{"compound": "trigonal SeTe2Zn3", "space_group": "P3m1", "method": "GLLB-SC", "directionally averaged hole effective mass (harmonic mean) [m_e]": 0.227}
{"compound": "orthorhombic N4NbTaV2", "space_group": "Pmm2", "system": "+3% biaxial strain in the (001) plane", "method": "PBE", "cell volume per atom [Å3/atom]": 10.3}
{"compound": "BiInSeTe2", "system": "sheet", "method": "PBE", "remark": "doubtful", "ionization energy [eV]": 5.56}
{"compound": "InBr", "space_group": "Cmcm", "method": "HSE06@PBE", "calculated minimum vertical band gap [eV]": 1.883, "expt.": "smallest direct gap = 2.33 eV (2 K, polarised reflection)"}
{"compound": "monoclinic ordered Bi2S1.5Te1.5", "space_group": "C2/m", "system": "at 3 GPa", "method": "PBE+D3(BJ)", "cell volume per atom [Å3/atom]": 28.3}
{"compound": "cubic PtSiTi", "space_group": "F-43m", "system": "+0.5% uniaxial strain along [001]", "method": "LDA", "calculated minimum vertical band gap [eV]": 1.682}
{"compound": "Zr5Ge3", "space_group": "P63/mcm", "system": "+3% uniaxial strain along [0001], other dimensions held", "method": "PBE", "remark": "doubtful", "strain energy per atom [meV atom⁻¹]": 12.30}
{"compound": "monoclinic O5TaV", "space_group": "P21/m", "system": "-1% biaxial strain in the (100) plane", "method": "PBE", "cell length a [Å]": 4.008, "b [Å]": 3.708, "cell length c [Å]": 12.37, "mass density [g cm⁻³]": 5.635, "average nearest-neighbour interatomic distance [Å]": 1.790, "shortest V–X distance (X in the first shell) [Å]": 1.601}
{"compound": "tetragonal ClCuMgP", "space_group": "I-4m2", "method": "MACE-MPA-0 (machine-learned potential)", "cell volume per atom [Å3/atom]": 19.1}
{"compound": "rhombohedral AsCd2Cl", "space_group": "R3m", "system": "-2.4% biaxial strain in the (0001) plane", "method": "CHGNet 0.3.0+D3(BJ) (machine-learned potential)", "remark": "doubtful: it relaxed to a cell whose proportions differ from the given one's by over 8%", "cell volume per atom [Å3/atom]": 27.7}
{"compound": "MnPS3", "space_group": "C2/m", "system": "+1.6% biaxial strain in the (001) plane, other dimensions held", "method": "LDA", "magnetic moment [Bohr magnetons per atom]": 0.00}
{"compound": "monoclinic NbNi2Sc", "space_group": "Pm", "system": "+2.4% uniaxial strain along [100]", "method": "PBEsol", "maximum first-shell Sc–neighbour separation r_max [Å]": 2.686, "average lateral strain [%]": -0.803}
{"compound": "wolframite-type MgWO4", "space_group": "P2/c", "system": "-3% biaxial strain in the (010) plane", "method": "r2SCAN", "cell length a [Å]": 4.540, "b [Å]": 5.840, "cell length c [Å]": 4.789, "mass density [g cm⁻³]": 7.119, "average nearest-neighbour interatomic distance [Å]": 1.862, "shortest O–X distance (X in the first shell) [Å]": 1.795, "expt.": "MgWO4 (wolframite, P2/c): a = 4.689, b = 5.675, c = 4.928 Å (powder x-ray diffraction, on the paper's own axes); unstrained MgWO4 (P2/c): density = 6.89 g/cm³"}
{"compound": "tetragonal Co2Fe3Mn7", "space_group": "P-4m2", "method": "PBEsol", "mass density [g cm⁻³]": 9.173, "average nearest-neighbour interatomic distance [Å]": 2.413, "cell length a [Å]": 3.444, "cell length c [Å]": 10.22, "average of the 12 shortest interatomic distances from the Mn site [Å]": 2.428}
{"compound": "tetragonal In2Na", "space_group": "I4/mmm", "method": "PBE+D3", "cell volume per atom [Å3/atom]": 25.8}
{"compound": "Sr2HfZrO6", "space_group": "C2/m", "method": "PBEsol", "calculated bandgap [eV]": 3.75}
{"compound": "triclinic Cl8NW2", "space_group": "P-1", "system": "+1% biaxial strain in the (001) plane", "method": "rev-vdW-DF2", "calculated bandgap [eV]": 0.00}
{"compound": "orthorhombic V3Ga (vanadium-gallium)", "space_group": "Cmmm", "method": "PET-OMat-S (machine-learned potential)", "E_f [eV atom⁻¹]": -0.08}
{"compound": "B20 manganese silicide", "system": "-2.25% biaxial strain in the (001) plane", "method": "LDA", "magnetic moment [Bohr magnetons per atom]": 0.24, "expt.": "unstrained MnSi (B20, P213): saturation moment per atom = 0.2 μB (spontaneous moment per Mn; helimagnetic in zero field)"}
{"compound": "Hf8C3N3", "space_group": "Cm", "system": "Cm order with 50% unlike pairs", "method": "MS2", "DOS near EF (about ±0.4 eV) [states/eV per atom]": 0.433}
{"compound": "tetragonal Co2FeMnNi2Pt2", "space_group": "P4/mmm", "system": "-1.2% biaxial strain in the (001) plane", "method": "PBE", "cell length a [Å]": 3.731, "cell length c [Å]": 14.35, "mass density [g cm⁻³]": 12.24, "average nearest-neighbour interatomic distance [Å]": 2.522, "shortest Mn–X distance (X in the first shell) [Å]": 2.532, "maximum first-shell Mn–neighbour separation r_max [Å]": 2.686}
{"compound": "tetragonal Mg4NbO8Sc", "space_group": "I-4", "method": "SevenNet-l3i5 (machine-learned potential)", "remark": "without LO-TO splitting", "highest-frequency Γ mode without LO–TO splitting [cm^-1]": 814}
{"compound": "Ni2SeO", "space_group": "P4/mmm", "method": "PBE", "DOS near EF (about ±0.2 eV) [states/eV per atom]": 0.823, "avg. Fermi velocity vF [10⁵ m/s]": 4.431, "spin polarization P close to the Fermi level [%]": -17.01, "max. atomic spin moment ms [μB]": 0.814}
{"compound": "monoclinic Ag2Au3In2Sn3", "space_group": "Pm", "method": "optB88-vdW", "DOS near EF (about ±0.2 eV) [states/eV per atom]": 0.393}
{"compound": "NbWS4", "space_group": "P-6m2", "method": "rev-vdW-DF2", "cell volume per atom [Å3/atom]": 18.6}
{"compound": "tetragonal H4K2Pd", "space_group": "I4/mmm", "method": "HSE06@PBE", "calculated minimum vertical band gap [eV]": 3.983}
{"compound": "α-NaVO3", "space_group": "C2/c", "method": "PBE", "calculated bandgap [eV]": 3.21, "expt.": "band gap = 3.1 eV (powder, 295 K, diffuse reflectance)"}
{"compound": "orthorhombic KO6ScZr2", "space_group": "Amm2", "method": "SevenNet-l3i5 (machine-learned potential)", "remark": "without LO-TO splitting", "highest-frequency Γ mode without LO–TO splitting [cm^-1]": 759}
{"compound": "Na2SnO3", "space_group": "Cmcm", "method": "LDA", "me* [m_e]": 0.38}
{"compound": "HfTa2NbC4", "space_group": "Cm", "system": "-1.5% biaxial strain in the (001) plane", "method": "LDA", "DOS near EF (about ±0.2 eV) [states/eV per atom]": 0.309, "strain energy per atom [meV atom⁻¹]": 11.72, "average in-plane stress (σxx + σyy)/2 (tensile > 0) [GPa]": -11.68}
{"compound": "orthorhombic B2MoRuW", "space_group": "Cmmm", "method": "SevenNet-l3i5 (machine-learned potential)", "lowest zone-centre optic mode frequency (negative when imaginary) [cm^-1]": 84.46}
{"compound": "monoclinic CoGeLi2O4", "space_group": "P2/m", "system": "+2% uniaxial strain along [010]", "method": "LDA", "magnetic moment [Bohr magnetons per atom]": 0.37}